Calculated properties

| formula | space group | system | theory | remark | result | measured |
|---|---|---|---|---|---|---|
| potassium hexahydridoplatinate(IV) (K2PtH6) | Fm-3m | - | DFT (LDA) | - | calculated width of the largest electronic gap close to EF 3.700 eV; calculated ε(lowest unoccupied) − ε(highest occupied) 3.700 eV | - |
| wurtzite zinc(II) oxide | - | neutral zinc vacancy (V_Zn), 36-atom supercell | DFT-PBE | doubtful: the moment doesn't fit the electron count, so bands are partly filled on this k-mesh | calculated width of the largest electronic gap close to EF 0.911 eV; calculated ε(lowest unoccupied) − ε(highest occupied) 0.000 eV | undoped ZnO (wurtzite, P63mc): band gap = 3.2 eV |
| zinc(II) sulfide (ZnS) | R3m | arsenic atom occupying a sulfur lattice site (As_S) (site 1 of 3), 1-in-12 replacement | TPSS | doubtful: the moment doesn't fit the electron count, so bands are partly filled on this k-mesh | calculated width of the largest electronic gap close to EF 1.866 eV; calculated ε(lowest unoccupied) − ε(highest occupied) 0.000 eV | undoped ZnS (zinc blende, F-43m): band gap = 3.68 eV (direct, bulk) |
| MoWS3Se | P3m1 | neutral tungsten-on-molybdenum antisite (W_Mo) (next to 6 S), 36-atom supercell | HSE06@PBE | - | calculated width of the largest electronic gap close to EF 1.204 eV; calculated ε(lowest unoccupied) − ε(highest occupied) 1.204 eV | - |
| Sc3InAlN5 | Imm2 | neutral scandium vacancy (V_Sc) (site 3 of 3), 30-atom supercell | DFT-PBEsol | - | calculated width of the largest electronic gap close to EF 1.579 eV; calculated ε(lowest unoccupied) − ε(highest occupied) 0.000 eV | - |
| LiScS2 | R-3m | phosphorus atom occupying a sulfur lattice site (P_S), 1-in-14 replacement | DFT-PBEsol | - | calculated width of the largest electronic gap close to EF 1.185 eV; calculated ε(lowest unoccupied) − ε(highest occupied) 0.000 eV | - |
| Sc4InN5 | C2/m | - | DFT (LDA) | - | calculated width of the largest electronic gap close to EF 0.652 eV; calculated ε(lowest unoccupied) − ε(highest occupied) 0.652 eV | - |
| YScAlN3 | P3m1 | neutral aluminum-on-scandium antisite (Al_Sc), 24-atom supercell | r²SCAN+rVV10 | - | calculated width of the largest electronic gap close to EF 0.869 eV; calculated ε(lowest unoccupied) − ε(highest occupied) 0.869 eV | - |
| Ba2OI2 | Ibam | neutral interstitial lithium (Li_i), 30-atom supercell | DFT (LDA) | - | calculated width of the largest electronic gap close to EF 2.617 eV; calculated ε(lowest unoccupied) − ε(highest occupied) 0.000 eV | - |
| wurtzite gallium(III) arsenide | P63mc | ε_biaxial = -1.2%, strain plane (0001) | PBE0@PBE | - | calculated width of the largest electronic gap close to EF 1.817 eV; calculated ε(lowest unoccupied) − ε(highest occupied) 1.817 eV | unstrained GaAs (phase not stated): band gap = 1.42 eV (crystalline material) |
| Cu2InAlO4 | P-3m1 | neutral indium-on-aluminum antisite (In_Al), 32-atom supercell | DFT-HSE06 | - | calculated width of the largest electronic gap close to EF 2.184 eV; calculated ε(lowest unoccupied) − ε(highest occupied) 2.184 eV | - |
| InGaP2 | P3m1 | - | SCAN | - | calculated width of the largest electronic gap close to EF 0.873 eV; calculated ε(lowest unoccupied) − ε(highest occupied) 0.873 eV | InGaP2 (alloy, F-43m): band gap = 1.9 eV (295 K) |
| WZ aluminium arsenide | - | selenium atom occupying an arsenic lattice site (Se_As), 1-in-18 replacement | r²SCAN+D3(BJ) | - | calculated width of the largest electronic gap close to EF 1.977 eV; calculated ε(lowest unoccupied) − ε(highest occupied) 0.000 eV | undoped AlAs (zinc blende, F-43m): band gap = 2.15 eV (300 K, indirect) |
| Ge3Si | Cm | - | DFT-PBEsol | - | calculated width of the largest electronic gap close to EF 0.294 eV; calculated ε(lowest unoccupied) − ε(highest occupied) 0.294 eV | - |
| Ga5PAs4 | Cm | indium atom occupying a gallium lattice site (In_Ga) (site 3 of 5), 1-in-15 replacement | DFT-r2SCAN | - | calculated width of the largest electronic gap close to EF 1.099 eV; calculated ε(lowest unoccupied) − ε(highest occupied) 1.099 eV | undoped Ga5PAs4 (alloy, F-43m): band gap = 1.62 eV (300 K) |
| GaAlAs2 | Cm | - | vdW-DF-cx | - | calculated width of the largest electronic gap close to EF 0.865 eV; calculated ε(lowest unoccupied) − ε(highest occupied) 0.865 eV | - |
| In3GaN4 | P3m1 | neutral indium-on-gallium antisite (In_Ga), 32-atom supercell | HSE06+D3(BJ) | - | calculated width of the largest electronic gap close to EF 1.030 eV; calculated ε(lowest unoccupied) − ε(highest occupied) 1.030 eV | - |
| InGaSeTe | R3m | - | PBE+D3(BJ) | - | calculated width of the largest electronic gap close to EF 0.359 eV; calculated ε(lowest unoccupied) − ε(highest occupied) 0.359 eV | - |
| tungsten disulphide (WS2) | - | arsenic atom occupying a sulfur lattice site (As_S) in a sheet, dopant: As, 12.5% | DFT-HSE06 | - | calculated width of the largest electronic gap close to EF 1.800 eV; calculated ε(lowest unoccupied) − ε(highest occupied) 0.000 eV | - |
| Ge3Si3N8 | R3 | carbon atom occupying a nitrogen lattice site (C_N) (next to 2 Ge and 1 Si), 1-in-16 replacement | HSE06@PBE | doubtful | calculated width of the largest electronic gap close to EF 2.261 eV | - |
| GaAl3As4 | Amm2 | neutral arsenic vacancy (V_As) (next to 4 Al), 32-atom supercell | optB88-vdW | - | calculated width of the largest electronic gap close to EF 0.507 eV; calculated ε(lowest unoccupied) − ε(highest occupied) 0.000 eV | undoped Ga0.25Al0.75As (alloy, F-43m): band gap = 2.0 eV (300 K, indirect, Schottky barrier photoresponse) |
| hafnium zirconate (HfZrO4) | P-4m2 | - | r²SCAN+rVV10 | - | calculated width of the largest electronic gap close to EF 4.825 eV; calculated ε(lowest unoccupied) − ε(highest occupied) 4.825 eV | - |
| MgCdZn2O4 | P3m1 | neutral O vacancy (next to 3 Mg and 1 Zn), 32-atom cell | PBE0 | - | calculated width of the largest electronic gap close to EF 1.942 eV; calculated ε(lowest unoccupied) − ε(highest occupied) 1.942 eV | - |
| InGaAlP3 | P3m1 | cadmium atom occupying an indium lattice site (Cd_In), 1-in-4 replacement | HSE03 | - | calculated width of the largest electronic gap close to EF 1.498 eV; calculated ε(lowest unoccupied) − ε(highest occupied) 0.000 eV | - |